We ran r2SCAN on AgSnGaF₆ (space group #149) (-1% biaxial strain in the (11-20) plane) and found that its lowest Γ-point phonon frequency excluding acoustic modes (imaginary reported as negative) is -54.95 cm-1, its relative permittivity ε_r (electronic contribution, averaged over directions) is 2.908 and its polarization-averaged long-wavelength refractive index is 1.705.

When In2Ga2AlAs5 (space group Imm2) is calculated with r2SCANh, the calculated bandgap is 1.3 eV.

When NbCo₂Cu (space group #225) (+1.5% biaxial strain in the (001) plane, other dimensions held) is calculated with r2SCAN, the density of states within about 0.2 eV of the Fermi energy is 0.355 states/eV per atom, the Fermi velocity averaged over the Fermi surface is 3.276 10⁵ m/s, the E(ε) − E(0) is 7.794 meV atom⁻¹ and the average in-plane stress (tensile positive) is 6.618 GPa.

When HgSnCl₆ (space group #148) is calculated with HSE06, the electron effective mass is 0.45 m₀.

When Ti₃Cu₄ (space group #139) (+1% uniaxial strain along [001], other dimensions held) is calculated with HSE06, the calculated bandgap is 0.0 eV.

We ran HSE06 on Sr₂MgAlIn₂ (space group #8) and found that its ΔH_f is -0.4 eV per atom.

We ran r2SCAN on Ag3TaSe4 (space group P-43m) and found that its lowest Γ-point phonon frequency excluding acoustic modes (imaginary reported as negative) is 35.71 cm-1, its average lattice thermal conductivity at 300 K is 1.927 W/(m·K) and its orientation-averaged phonon thermal conductivity at 300 K for isotopically pure material is 1.934 W/(m·K).

We ran TM on SrSn2S3 (space group P-3m1) and found that its electron effective mass is 0.23 m₀.

We ran HISS on chalcopyrite ZnSiN₂ and found that its bulk modulus is 232 GPa.

We ran HSE06 on MgZnSSe (space group #25) (at 2 GPa) and found that its calculated bandgap is 3.3 eV.

Experiment gives unstrained Si (BC8, Ia-3) a band gap of 0.03 eV (direct). When Si (space group #206) (+0.5% biaxial strain in the (111) plane) is calculated with HSEsol, the calculated bandgap is 0.0 eV.

We ran r2SCAN on FeRh₃Al₂ (space group #123) (+3% uniaxial strain along [100]) (remark: without LO-TO splitting) and found that its highest Γ-point phonon frequency is 368 cm-1.

We ran PBEsol on CdGa₄P₄Te (space group #160) and found that its lowest Γ-point phonon frequency excluding acoustic modes (imaginary reported as negative) is 21.19 cm-1.

Experiment gives MgSO4 (Pnma) a volume of 11.30 Å³/atom (4 K, diffraction). We ran HSEsol on MgSO₄ (space group #82) and found that its atomic volume is 17 Å3/atom.

When Ta2Co (space group I4/mcm) is calculated with LDA, the density of states within about 0.2 eV of the Fermi energy is 0.786 states/eV per atom.

In experiments on La2O3 (C-form, Ia-3), the optical gap is 5.6 eV (film, onset of strong absorption, UV absorption edge). We ran HSE06 on La₂O₃ (space group #167) and found that its calculated minimum vertical band gap is 5.501 eV.